Crystal	Space group	Theory	Result	lab value
Pb2TiSnO6	P4mm	rVV10	bulk modulus 75 GPa	-
zinc-blende SnSb	-	DFT (r2SCAN)	electronic density of states near the Fermi level (within about 0.2 eV) 0.993 states/eV per atom; average electron speed at the Fermi level 4.610 10⁵ m/s	-
RuCu2Al6	Cmcm	PET-MAD-S 1.6 (machine-learned potential)	arithmetic mean of the Voigt and Reuss shear moduli 37.06 GPa; E_Hill 99.35 GPa; maximum phonon frequency at Γ (simulation cell) 334.2 cm-1; energy per atom referenced to the I4/mmm atomic arrangement 10.62 meV atom⁻¹	-
rutile GeO2	P42/mnm	PBE+D2	calculated band gap 1.18 eV	band gap = 4.68 eV (rutile, 10 K, optical absorption)